Computed values

Compound	Space group	Method	Result	experimental value
TbB4	P4/mbm, no. 127	SCAN	elastic constant C33 458 GPa; elastic constant C44 116 GPa; elastic constant C66 140 GPa	-
Ba3Tb2P4S16	Pbcn, no. 60	MS2	lattice constant a 19.269 Å; lattice constant b 10.362 Å; lattice constant c 12.717 Å	a = 19.113, b = 10.261, c = 12.616 Å (293 K, diffraction, on the paper's own axes)